DFT results

When Sr2Pd3ZnGe4 (space group #115) ([001] axis strained uniaxially by -1%) is calculated with DFT-r2SCAN, the average Poisson strain is 0.390 %.

When CoPd5 (space group #65) is calculated with DFT (LDA), the net magnetic moment μ is 0.62 μB/atom.

We ran DFT-r2SCAN on MnV5Cr2 (space group #139) (remark: doubtful: a missing or small moment may come from starting with too little spin, or none) and found that its stiffness matrix element C33 is 372.9 GPa and its stiffness matrix element C44 is 14.02 GPa.

We ran r²SCAN+D3(BJ) on SiSe2 (space group P-3m1) (on the lattice of SiS2) and found that its average nearest-neighbor distance ⟨d_NN⟩ is 2.380 Å and its average of the 3 shortest interatomic distances from the Se site is 2.380 Å.

When Mg2AlSbN4 (space group #31) is calculated with OFR2, the calculated E_g (direct) is 1.836 eV.

When La3FeGaS7 (space group P63) (spins alternating (0001) planes) is calculated with DFT-r2SCAN (remark: doubtful: it includes the strain energy of another functional's geometry), the energy relative to the ferromagnetically initialized state is -884.3 meV per Fe atom.

When Mg2Cu (space group #164) is calculated with PET-MAD-S 1.6 (machine-learned potential), the volume per atom is 18.5 Å^3/atom. As measured, Mg2Cu (Fddd) has a volume of 18.22 Å³/atom (diffraction).

When HfNiCuAl (space group P-3m1) is calculated with vdW-DF2 (remark: doubtful: it includes the strain energy of another functional's geometry), the heat of formation is -0.43 eV per atom.

When HfPtVS6 (space group #162) is calculated with HSE06+D3(BJ), the calculated VBM–CBM gap is 0.00 eV.

We ran DFT-PBEsol on CrFeRhGe (space group #216) (remark: doubtful: the cell is unstable against strain in DFT) and found that its stiffness matrix element C11 is 194.6 GPa, its stiffness matrix element C12 is 252.7 GPa and its stiffness matrix element C44 is 112.4 GPa.

When PbTiSe3 (space group #38) is calculated with RPA@r²SCAN, the heat of formation is -0.75 eV per atom.

We ran BEEF-vdW on TaTiNb5Pd (space group Immm) and found that its heat of formation is -0.03 eV per atom.

We ran DFT-HSE06 on Ba2OTe (space group #129) (-3% equibiaxial strain in (001), other strain components zero) and found that its average nearest-neighbor distance ⟨d_NN⟩ is 2.746 Å, its minimum first-shell distance around Ba is 2.436 Å and its longest Ba–X distance (X = first-shell neighbor) is 2.623 Å.

We ran r²SCAN+D3(BJ) on ZrSnSe2Te2 (space group P-3m1) (+3% biaxial strain in the (0001) plane) and found that its a is 4.052 Å, its unit cell dimension c is 12.82 Å, its D_calc is 5.675 g/cm3, its average nearest-neighbor distance ⟨d_NN⟩ is 2.840 Å, its minimum first-shell distance around Sn is 2.931 Å and its longest Sn–X distance (X = first-shell neighbor) is 2.931 Å.

When Fe5Co2Ni (space group #139) ((001) plane strained biaxially by +1%) is calculated with PBEsol+DMFT, the largest persistent d-electron local moment in the paramagnet is 2.361 Bohr magnetons and the highest instantaneous on-site magnetic moment of the d electrons is 2.649 Bohr magnetons.

We ran DFT-HSE06 on Na2UF6 (space group Immm) and found that its net magnetic moment μ is 0.22 μB/atom.

When Ir3Au2 (space group #166) is calculated with PET-OMat-S (machine-learned potential), the compression modulus is 231 GPa.

We ran DFT-HSE06 on Ce4CuPt3In2 (space group #38) and found that its heat of formation is -0.94 eV per atom.

We ran r²SCAN+D3(BJ) on TiMo2S6 (space group #8) and found that its volume per atom is 18.1 Å^3/atom.

We ran PBEsol+DMFT on Co2PtNi (space group #38) ((100) plane strained biaxially by -4.5%) and found that its largest persistent d-electron local moment in the paramagnet is 0.917 Bohr magnetons, its highest instantaneous on-site magnetic moment of the d electrons is 1.647 Bohr magnetons and its quasiparticle mass enhancement is 2.119.

When YScAl4N6 (space group #6) ([001] axis strained uniaxially by +2.4%) is calculated with DFT (LDA), the calculated E_g (direct) is 1.215 eV.

When SrCu2Se4 (space group #88) is calculated with DFT-HSE06, the calculated VBM–CBM gap is 0.00 eV.

When HfSn2PtTe8 (space group P2/m) is calculated with r²SCAN+D3(BJ), the volume per atom is 31.1 Å^3/atom.

We ran DFT-HSE06 on Ba2Zn2PSbO (space group Cm) and found that its volume per atom is 23.9 Å^3/atom.